orthorhombic NaHSe in Ama2 was studied in r²SCAN, where its volume equals 25.0 Å³/atom.
trigonal Ga2Cu2ScMg in P-3m1 was studied in r²SCAN, where its volume equals 16.0 Å³/atom.
Within AM05, RhPt3 in Pmmm is found to have a volume of 14.6 Å³/atom.
MgBeZn4Te6 in P3m1 was studied in PBEsol+U, where its volume equals 27.4 Å³/atom.
Within SevenNet-l3i5 (machine-learned potential), full-Heusler AlFe2Nb ((110) in-plane biaxial strain of +1%) is found to have a volume of 13.1 Å³/atom.
Within MACE-MPA-0 (machine-learned potential), trigonal Rh2MgO6 in P-31m is found to have a volume of 11.3 Å³/atom.
triclinic PbMgLi2Se3S in P1 was studied in N12, where its volume equals 25.1 Å³/atom.
Within PET-OMAD-S (machine-learned potential), tetragonal Al2Ru3Mo in P4/mmm is found to have a volume of 13.6 Å³/atom.
tetragonal InCuSiS4 in I-4 ((001) in-plane biaxial strain of +1%) was studied in r²SCAN, where its volume equals 22.0 Å³/atom.
hexagonal InCaAsO in P6_3mc was studied in SevenNet-0 (machine-learned potential), where its volume equals 22.2 Å³/atom.
tetragonal Al3NiCoRu in P4mm ((001) in-plane biaxial strain of -1%) was studied in HSE, where its volume equals 11.9 Å³/atom.
Within PBEsol+D3(BJ), tetragonal Cu2MgGeTe4 in I-42m ((001) in-plane biaxial strain of +3%) is found to have a volume of 27.3 Å³/atom.
orthorhombic Ga2STe2 in Imm2 was studied in PET-OMat-S (machine-learned potential), where its volume equals 30.1 Å³/atom.
tetragonal SnCdCu2Te4 in I-42m was studied in PET-OMat-S (machine-learned potential), where its volume equals 31.1 Å³/atom.
As measured, unstrained CoB (Pnma) has a volume of 7.86 Å³/atom (diffraction). Within HISS, orthorhombic CoB in Pnma ((001) in-plane biaxial strain of -0.8%) is found to have a volume of 7.2 Å³/atom.
Bi2TeO6 in Ccce was studied in r²SCAN, where its volume equals 14.4 Å³/atom.
Within GGA-PBEsol, orthorhombic Sn2Pb2ZnTe5 in Imm2 is found to have a volume of 30.2 Å³/atom.
Within SevenNet-l3i5 (machine-learned potential), tetragonal Nb7Ti in P4/mmm is found to have a volume of 18.1 Å³/atom.
Within r²SCAN, tetragonal In2LiSbS2 in I-4m2 is found to have a volume of 26.5 Å³/atom.
Measurements on unstrained Ca3GeO (Pm-3m) find a volume of 21.14 Å³/atom (diffraction). cubic antiperovskite Ca3GeO (-0.75% strain applied along the [001] axis) was studied in r²SCAN, where its volume equals 20.7 Å³/atom.
In experiments on unstrained Ge (Fd-3m), the volume is 22.64 Å³/atom (298 K, diffraction). Within GFN1-xTB (tight binding), 4H-Ge ((11-20) in-plane biaxial strain of +2.4%) is found to have a volume of 25.2 Å³/atom.
Zr5C in R-3m was studied in SG4, where its volume equals 19.8 Å³/atom.
orthorhombic Al3CuCo2 in Cmmm was studied in r2SCAN+rVV10, where its volume equals 11.7 Å³/atom.
Within HSE, tetragonal Al2TiInSb4 in I-4 is found to have a volume of 31.5 Å³/atom.
Within MACE-MPA-0 (machine-learned potential), PdPtAgGa in I4/mmm (-2% biaxial strain in the (001) plane) is found to have a volume of 15.6 Å³/atom.
trigonal Au3V2Nb2 in P3m1 was studied in r²SCAN (remark: not the ground state; doubtful), where its volume equals 17.1 Å³/atom.
Measurements on AgTlSe2 (P-31m) find a volume of 28.01 Å³/atom (diffraction). Within PET-OMAD-S (machine-learned potential), chalcopyrite AgTlSe2 in I-42d is found to have a volume of 28.4 Å³/atom.
rhombohedral Ba4N2HCl in R-3m was studied in r2SCAN+D3(BJ)-ATM, where its volume equals 25.5 Å³/atom.
KIrS2 in R-3m was studied in optB88-vdW, where its volume equals 24.2 Å³/atom.
monoclinic Li3NaB2F10 in C2/m was studied in HISS, where its volume equals 10.9 Å³/atom.
orthorhombic ZnMgHg4Se4Te2 in C222 was studied in HSE, where its volume equals 29.6 Å³/atom.
Within PET-OMAD-S (machine-learned potential), tetragonal Sr2Cs2PAs in P4mm is found to have a volume of 38.6 Å³/atom.